DFT results

Within MGGAC, PbCd2S3 (#44) (+4.5% uniaxial strain along [001], other dimensions held) is found to have a calculated band gap of 2.2 eV.

ordered AlP0.4As0.6 (#119) was studied in vdW-DF2, where its formation energy equals -0.7 eV/atom.

RbLiZnO2 (#12) was studied in PBEsol, where its mean electronic relative permittivity equals 3.638 and its long-wavelength refractive index (mean over directions) equals 1.907.

RbCsMgBrCl3 (#107) (+2% biaxial strain in the (001) plane) was studied in HSE06, where its lattice constant a equals 5.189 Å, its lattice constant c equals 17.10 Å, its density equals 3.093 g/cm³, its mean distance to the nearest neighbour equals 2.826 Å, its shortest distance from Mg to its first shell of neighbours equals 2.449 Å and its longest distance from Mg to its first shell of neighbours equals 2.670 Å.

Within r2SCAN, Ti2N2O (#139) is found to have a calculated smallest direct gap of 1.384 eV.

LiInS2 (#115) was studied in r2SCAN+SOC, where its hole mass (harmonic mean over directions) equals 0.693 m_e.

TiSi3C4 (Pmm2) was studied in PBEsol, where its electron effective mass equals 0.47 m_e.

Within WC, HfAuGa (#216) (+3% biaxial strain in the (001) plane) is found to have a calculated band gap of 0.3 eV.

CaLaAgCu (#216) was studied in PBEsol, where its elastic Debye temperature equals 223.2 K.

TaAs (#109) was studied in PET-OMat-S (machine-learned potential), where its volume equals 18 Å³/atom.

Within LDA, TaRu2In (#225) is found to have a density of states within about 0.2 eV of the Fermi level of 0.149 states/eV per atom and a mean Fermi velocity of 2.762 10⁵ m/s.

Within OFR2, Ga4NP2As (#25) is found to have a volume of 18 Å³/atom.

Within SCAN+rVV10, CdCuTeF (#129) is found to have a formation energy of -0.9 eV/atom.

Within HSE06, Zr2GaS4 (#10) is found to have a volume of 24 Å³/atom.

Zr3S4Te2 (#156) was studied in r2SCAN+rVV10, where its formation energy equals -1.6 eV/atom.

Within r2SCAN, AuCoS2 (#166) is found to have a bulk modulus of 117 GPa.

Within PBEsol, LiAlSn2O6 (#146) is found to have a volume of 11 Å³/atom.

Within HSE06, Ni2C (#140) (at 8 GPa) is found to have a density of states within about 0.2 eV of the Fermi level of 0.111 states/eV per atom.

CuAuSn (F-43m) was studied in LDA, where its formation energy equals 0.0 eV/atom.

Bi3SbS3Te3 (#6) was studied in PET-OMat-S+D3(BJ) (machine-learned potential), where its lowest optical phonon at the zone centre (negative if imaginary) equals 24.15 cm⁻¹.

Within r2SCAN, TaRh3 (#194) (remark: without LO-TO splitting) is found to have a highest zone-center phonon of 250 cm-1.

HfPd2 (#139) was studied in r2SCAN, where its density of states within about 0.2 eV of the Fermi level equals 0.561 states/eV per atom, its mean Fermi velocity equals 4.476 10⁵ m/s, its Drude plasma energy (mean over directions) equals 4.827 eV, its Drude plasma energy (in the basal plane) equals 5.185 eV, its Drude plasma energy (along c) equals 4.017 eV and its resistivity times mean free path, ρλ (mean over directions) equals 11.71 10⁻¹⁶ Ω m².

chalcopyrite MgGeAs2 was studied in HSEsol, where its calculated band gap equals 1.6 eV.

Within MVS, Ag2GaBS4 (I-4) is found to have a calculated band gap of 2.6 eV.

Within HSEsol, ordered Cd0.5Zn0.5Se0.75Te0.25 (#8) is found to have an electron effective mass of 0.11 m_e.

Within r2SCAN, TaMo3 (Immm) is found to have a lattice constant a of 3.183 Å, a lattice constant b of 4.502 Å, a lattice constant c of 9.012 Å, a density of 12.06 g/cm³, a mean distance to the nearest neighbour of 2.737 Å and a shortest distance from Ta to its first shell of neighbours of 2.757 Å.

LaLi4In (Cmmm) was studied in r2SCAN+SOC, where its volume equals 23 Å³/atom.

Within MN15-L, L12 TiCo3 (-1.2% biaxial strain in the (111) plane) (remark: doubtful) is found to have a density of states within about 0.2 eV of the Fermi level of 0.816 states/eV per atom, a mean Fermi velocity of 2.958 10⁵ m/s, a spin polarisation near the Fermi level of -88.12 % and a largest spin moment on one atom of 1.464 μB.

Within MACE-MPA-0+D3(BJ) (machine-learned potential), CsLiMgO2 (#12) is found to have a formation energy of -2.1 eV/atom.

C49 TiSi2 (#63) (-1% biaxial strain in the (100) plane) was studied in HISS, where its volume equals 14 Å³/atom. Measurements on unstrained TiSi2 (Fddd) find a volume of 14.14 Å³/atom (diffraction).

Ag3Cu (#139) was studied in r2SCAN, where its formation energy equals 0.1 eV/atom.

Within HSE06, FeRh2In (#123) (at 6 GPa) is found to have a magnetic moment of 1.3 μB/atom.